Calculated properties

HSE06+D3 predicts that Na5Al3F14 in P4/mnc, no. 128 has a formation energy of -3.4 eV per atom. Measurements on it find a formation enthalpy of -7580 kJ/mol (298 K, thermochemical tables).
RPBE gives Heusler Rh2MnGe in Fm-3m, no. 225 a formation energy of -0.5 eV per atom.
SCAN gives Lu5Si3 in P6_3/mcm, no. 193 a formation energy of -0.7 eV per atom.
DFT-PBEsol gives yttrium tritelluride in Cmcm, no. 63 a formation energy of -1.0 eV per atom.
RPBE gives monoclinic copper germanium sulfide in Cc, no. 9 a formation energy of -0.3 eV per atom. As measured, it has a formation enthalpy of -226 kJ/mol (298 K, EMF).
rVV10 gives potassium triniobate in Cmcm, no. 63 a formation energy of -2.8 eV per atom.
BEEF-vdW predicts that Be3Al2Si6O18 in P6/mcc has a formation energy of -2.8 eV per atom. In experiments on Be3Al2Si6O18 (P6/mcc), the formation enthalpy is -9007 kJ/mol (beryl, 298 K).
r²SCAN+D4 predicts that GaNb4S8 in F-43m, no. 216 has a formation energy of -1.2 eV per atom.